Simulation summary

1. LaCo2Ga2B (space group P4/mmm), +3.38% shear strain between [100] and [001]: DFT-HSE06 net magnetic moment μ 0.35 Bohr magnetons per atom
2. As1 F1 La1 Pt1 (space group P4/nmm): vdW-DF3-opt2 DOS within ~0.2 eV of E_F 0.810 states/eV per atom
3. Ra2ZnWO6 (space group Fm-3m): DFT-PBEsol bulk modulus K 136 GPa
4. lead(II) zirconate (space group P2₁/m): r²SCAN+rVV10 average volume per atom 13.8 A^3/atom; vs experiment: PbZrO3 (Pbam): volume 14.27 Å³/atom (100 K, diffraction)